| Compound | Symmetry | System | Theory | Remark | Calculated bandgap [eV] | experimental value |
|---|---|---|---|---|---|---|
| SiGe2N4 | P21/m | - | PBE0@PBE | - | 5.20 | - |
| AlIn3N2P2 | R3m | - | LDA | - | 0.00 | - |
| NbP(110) surface | I4_1md, No. 109 | film 3.5 angstroms in thickness | rSCAN | - | 0.00 | bulk NbP (non-centrosymmetric tetragonal, I41md): band gap 0 eV (metallic, no gap) |
| AlAs | - | - | PBEsol | - | 1.34 | band gap 2.16 eV (298 K) |
| GeSb2Te4 | R3m, No. 160 | - | r2SCAN | - | 0.18 | - |
| α-cristobalite GeO2 | P41212 | - | vdW-DF | - | 3.47 | GeO2 (rutile, P42/mnm): band gap 4.68 eV (10 K, optical absorption) |
| GeC | P-6m2, No. 187 | 2D sheet, thickness of 2 layers | LDA | - | 1.49 | - |
| MoSSe | P-3m1 | sheet, 3 layers | r2SCAN+rVV10 | - | 0.83 | MoSSe (P3m1): band gap 1.96 eV (film, 1 layer, 13 K, scanning tunnelling spectroscopy) |
| Sn3Ge3P2N6 | P-6 | - | HSE06 | - | 0.00 | - |
| NaCl-type CdS | - | - | PBEsol | doubtful: the gap is so narrow that the bands may be crossed or inverted | 0.12 | CdS (phase not stated): band gap 2.4 eV (bulk crystal) |
| NiCu2(100) surface | Immm, No. 71 | film 6.2 angstroms in thickness | WC | - | 0.00 | - |
| wurtzite CdTe(11-20) surface | P6_3mc, No. 186 | film 7.0 angstroms in thickness | revPBE+D3(BJ) | - | 1.96 | CdTe (P63mc): band gap 1.47 eV (film, UV-Vis absorption) |
| Co4HfZrSi4(010) surface | C2/m, No. 12 | film 7.5 angstroms in thickness | PW91 | - | 0.00 | - |
| InAlPAs | R3m | - | LDA | - | 1.21 | - |
| Li2Mo6P3Cl3 | Pm, No. 6 | 2D sheet, thickness of 2 layers | PBE+D3(BJ) | - | 0.00 | - |
| SrSn4 | Cmcm, No. 63 | - | PBEsol | - | 0.00 | band gap 0 eV (a metal, no gap) |